First-principles data

AgF$_2$H in Pa$\bar{3}$
functional: r²SCAN
enthalpy of formation: -1.42 eV per atom

CaI$_4$InK in Pnma
functional: r²SCAN
enthalpy of formation: -1.42 eV per atom

Ac3Ge2C12 in P-3m1
functional: r2SCAN+D4
enthalpy of formation: -0.22 eV per atom

HfO$_{48}$Si$_{23}$ in C2/m
functional: r2SCAN0
enthalpy of formation: -2.96 eV per atom

Ga$_{16}$Ni$_7$PtS$_{32}$ in Cm
functional: r2SCAN+rVV10
enthalpy of formation: -0.72 eV per atom

Mo$_{12}$NbO$_{48}$SbZr$_4$ in P3
functional: r2SCAN+rVV10
enthalpy of formation: -2.39 eV per atom

In11(CN2)3N9 in P31m
functional: r²SCAN
enthalpy of formation: 0.01 eV per atom

Al$_3$Cu$_2$Y in P6/mmm
functional: r²SCAN
enthalpy of formation: -0.48 eV per atom

alpha-SnS in Pnma
functional: r2SCAN+rVV10
enthalpy of formation: -0.52 eV per atom
expt.: formation enthalpy = -100 kJ/mol

Mo4AgB4Sb in I-42m
functional: r²SCAN
enthalpy of formation: -0.34 eV per atom

P$_4$S$_3$ in Pnma
functional: r2SCAN+rVV10
enthalpy of formation: -0.15 eV per atom
expt.: P4S3 (orthorhombic, Pnma): formation enthalpy = -154.4 kJ/mol (298 K)

Al$_4$Ir$_3$Ni$_4$Si$_4$ in P$\bar{4}$3m
functional: r²SCAN
enthalpy of formation: -0.55 eV per atom

Al$_7$Co$_6$Mn$_2$Pb in P4/nmm
functional: r²SCAN
enthalpy of formation: -0.38 eV per atom

BGe$_6$In$_8$O$_{28}$P in P1
functional: r²SCAN
enthalpy of formation: -1.89 eV per atom

AgMnO$_4$V in Pnma
functional: r2SCAN+U+rVV10
enthalpy of formation: -1.87 eV per atom

ZnSCl2 in C2
functional: r²SCAN
enthalpy of formation: -1.02 eV per atom

BiO$_8$SbSc$_2$ in Imm2
functional: r2SCAN+rVV10
enthalpy of formation: -2.39 eV per atom

spinel Al$_2$CdO$_4$
functional: r²SCAN
enthalpy of formation: -2.71 eV per atom
expt.: formation enthalpy = -1917 kJ/mol (298 K, Kubaschewski's thermochemical tables)

(NH4)3KSn4F12 in P1
functional: r²SCAN
enthalpy of formation: -1.61 eV per atom

RbWO3 in Fd-3m
functional: r2SCAN+rVV10
enthalpy of formation: -2.18 eV per atom

CrFKO$_3$ in P1
functional: r²SCAN
enthalpy of formation: -2.19 eV per atom

Al$_2$C$_{35}$OSi$_{34}$ in Pm
functional: r²SCAN
enthalpy of formation: -0.34 eV per atom

AgAu$_2$O$_6$Sc$_3$ in C2/m
functional: r²SCAN
enthalpy of formation: -2.47 eV per atom

Cu$_2$InTe$_2$ in I4/mmm
functional: r2SCAN+rVV10
enthalpy of formation: -0.12 eV per atom

As$_2$Cd$_2$S$_5$Sr$_6$ in R$\bar{3}$m
functional: r²SCAN
enthalpy of formation: -1.90 eV per atom

C$_2$Tl$_2$Zr$_3$ in P$\bar{3}$m1
functional: r²SCAN
enthalpy of formation: -0.66 eV per atom

O$_5$PTa in P$\bar{4}$m2
functional: r²SCAN
enthalpy of formation: -2.63 eV per atom

Ca$_3$LiMg$_3$S$_8$Y in R$\bar{3}$m
functional: PBEsol
enthalpy of formation: -1.85 eV per atom

CsS$_2$Sc in P3$_1$21
functional: r²SCAN
enthalpy of formation: -1.86 eV per atom

Se$_2$Si in Fdd2
functional: r2SCAN+D4
enthalpy of formation: -0.50 eV per atom
expt.: Se2Si (Ibam): formation enthalpy = -180 kJ/mol (298 K, thermochemical tables)

Al$_7$LiN$_6$O$_2$ in Pmc2$_1$
functional: r²SCAN
enthalpy of formation: -1.96 eV per atom

AgBa$_{11}$Lu$_{23}$O$_{48}$Sr in Pm
functional: r²SCAN
enthalpy of formation: -3.42 eV per atom